Calculated properties

GaAl₃N₄ [Cm, No. 8], P3m1 configuration by GGA-PBEsol -> cell volume per atom 10.7 Å^3/atom
Fe₁₃Pt₃ [P4/mmm, No. 123] by PET-OMat-S (machine-learned potential) -> formation enthalpy -0.05 eV atom⁻¹
trigonal tellurium [P3₂21, No. 154], (0001) in-plane biaxial strain of -1.5% by PET-OMat-S+D3(BJ) (machine-learned potential) -> cell volume per atom 32.5 Å^3/atom [measured: unstrained Te (P3121): volume = 33.99 Å³/atom (diffraction)]
CrMoN₂ [Pmm2, No. 25] by PET-OMat-S (machine-learned potential) -> isotropic shear modulus μ (Hill approximation) 148.0 GPa, Hill-averaged Young's modulus 389.3 GPa
InGaAs₂ [R3̄m, No. 166], (0001) in-plane biaxial strain of +0.8% by GGA-PBE -> cell volume per atom 21.8 Å^3/atom
LiPtAgGa [F4̄3m, No. 216] by optB88-vdW -> near-Fermi-level density of states (DOS, window half-width ≈ 0.2 eV) 0.318 states/eV per atom, ⟨v_F⟩ 10.09 10⁵ m/s
MgHg₃Ge₂Se₈ [C2, No. 5], (001) in-plane biaxial strain of +0.8% by r²SCAN -> direction-averaged hole mass m_h (harmonic mean) 0.300 m_e
Bi₃AlO₆ [Cm, No. 8] by MACE-MPA-0 (machine-learned potential) -> cell volume per atom 15.0 Å^3/atom
Cs2TlBiCl6 [Fm-3m] by GGA-PBE -> formation enthalpy -1.48 eV atom⁻¹
Al₃AsSb₂ [P3m1, No. 156] by GGA-PBE -> direction-averaged hole mass m_h (harmonic mean) 0.172 m_e, isotropic shear modulus μ (Hill approximation) 32.14 GPa, Hill-averaged Young's modulus 80.56 GPa, c11 101.7 GPa, c12 32.48 GPa
Pb₂HgS₂Te [P3m1, No. 156] by GGA-PBEsol (remark: without LO-TO splitting) -> highest-frequency Γ mode without LO–TO splitting 219 1/cm
ScTaPd₆ [P4/mmm, No. 123], +3% strain along the [110] axis, no transverse cell relaxation by GGA-PBE (remark: doubtful) -> near-Fermi-level density of states (DOS, window half-width ≈ 0.2 eV) 0.261 states/eV per atom
ScFe₂Si₃ [I4/mmm, No. 139] by GGA-PBE -> formation enthalpy -0.46 eV atom⁻¹
rock-salt tantalum(III) nitride by r²SCAN (remark: doubtful) -> near-Fermi-level density of states (DOS, window half-width ≈ 0.2 eV) 0.366 states/eV per atom
Ir₃Cu₅ [Cmm2, No. 35] by PET-OMat-S (machine-learned potential) -> K_0 198 GPa
SrSnZr₂O₆ [Pmm2, No. 25] by LDA -> calculated energy band gap 2.91 eV
Sc₂NiSe₄ [Fd3̄m, No. 227] by GGA-PBE (remark: not the ground state) -> cell volume per atom 23.1 Å^3/atom
RuCoPtIr [P4mm] by GGA-PBE -> near-Fermi-level density of states (DOS, window half-width ≈ 0.2 eV) 1.142 states/eV per atom, ⟨v_F⟩ 3.653 10⁵ m/s, spin polarization near the Fermi level -27.55 %, largest on-site spin moment 1.440 μB
CdZnSe₂ [R3m, No. 160] by GGA-PBEsol (remark: without LO-TO splitting) -> highest-frequency Γ mode without LO–TO splitting 210 1/cm
gaspéite (nickelous carbonate), sheared by +3% between the [112̄0] and [11̄00] axes by mBJ -> largest on-site spin moment 1.813 μB [measured: NiCO3 (R-3c): ordered moment = 1.9 μB (for Ni, at 4.5 K, by neutron diffraction, on a powder)]
InGaO₃ [P6₃/mmc, No. 194], (0001) in-plane biaxial strain of -0.8% by PET-MAD-S 1.6 (machine-learned potential) -> cell volume per atom 11.4 Å^3/atom [measured: unstrained InGaO3 (P63/mmc): volume = 11.42 Å³/atom (diffraction)]
Mg₄PbSiO₈ [F4̄3m, No. 216] by optB88-vdW -> K_0 134 GPa
Zn4GeSiO8 [I-4] by GGA-PBE -> m_e* 0.29 m_e
Hf₃Zr₂N₅ [R3̄m, No. 166] by PET-OMAD-S (machine-learned potential) (remark: without LO-TO splitting) -> highest-frequency Γ mode without LO–TO splitting 566 1/cm